Computed values

- Heusler InAg₂Li, under uniaxial strain of +2% in the [111] direction: DFT-LDA D(E) averaged from about 0.2 eV below to about 0.2 eV above EF 0.281 states/eV per atom, Fermi-surface average of vF 12.24 10⁵ m/s
- monoclinic BiS₂ in C2/m: PET-OMAD-S+D3(BJ) (machine-learned potential) volume 21.7 Å³/atom
- monoclinic CrMo₃N₄ in C2/m: PET-OMat-S (machine-learned potential) Voigt–Reuss–Hill shear modulus 192.3 GPa, aggregate Young's modulus Y (VRH) 476.0 GPa, VRH Poisson's ratio 0.238, polycrystalline longitudinal sound velocity 8.109 km s⁻¹, shear sound speed (polycrystalline) 4.757 km s⁻¹, Debye temperature derived from elastic moduli 737.0 K
- Co3NiSi8 in Pmmm: r2SCAN meta-GGA (remark: doubtful: it includes the strain energy of another functional's geometry) ΔEf -0.41 eV per atom
- tetragonal WPbLi₂O₆ in P4/m: GGA-PBEsol compression modulus 131 GPa
- cubic NbBaO₃: GGA-PBEsol D(E) averaged from about 0.2 eV below to about 0.2 eV above EF 0.249 states/eV per atom
- In2SbBr in Cm: GGA-PBEsol computed minimum direct band gap 0.383 eV
- monoclinic ordered ScTa₀.₅Nb₀.₅O₄ in P2, under uniaxial strain of +1.2% in the [100] direction: GGA-PBEsol energy relative to the unstrained structure 0.761 meV per atom, axial stress under uniaxial loading (tensile positive) 1.895 GPa
- orthorhombic TlAgTe in Pnma: r2SCAN+SOC volume 28.4 Å³/atom [observed: volume 27.44 Å³/atom (diffraction)]
- Na4Br3Cl in Pm-3m, +2% biaxial strain in the (001) plane: GW (G0W0 from PBE) computed minimum direct band gap 6.912 eV
- monoclinic Al₂S₃ in C2/m: HSE06@PBE computed energy gap 2.66 eV [observed: Al2S3 (α, P61): band gap 4.1 eV (300 K)]
- monoclinic SnGeSi in C2/m, (001)-plane biaxial strain: +1%, cell clamped out of plane: GFN1-xTB (tight binding) energy relative to the unstrained structure 2.347 meV per atom, average in-plane stress (σxx + σyy)/2 (tensile > 0) 1.483 GPa
- tetragonal V₂InLiO₆ in P4/mmm: PET-OMat-S (machine-learned potential) volume 11.2 Å³/atom
- tetragonal Al₃Li in I4/mmm: r2SCAN meta-GGA D(E) averaged from about 0.2 eV below to about 0.2 eV above EF 0.320 states/eV per atom, Fermi-surface average of vF 11.17 10⁵ m/s
- rhombohedral ZnCu₆ in R3̄m, biaxial ε∥ = +3%, (0001) plane: GGA-PBEsol unit-cell edge length a 2.629 angstrom, unit cell dimension c 42.47 angstrom, ρ 8.750 g/cm^3, average nearest-neighbor distance ⟨dNN⟩ 2.519 angstrom, shortest center-to-vertex distance in the Zn coordination polyhedron 2.575 angstrom, largest Zn–ligand distance in the first coordination shell 2.629 angstrom
- InGaTe2, sheet: PBE+D3(BJ) ΔEf -0.20 eV per atom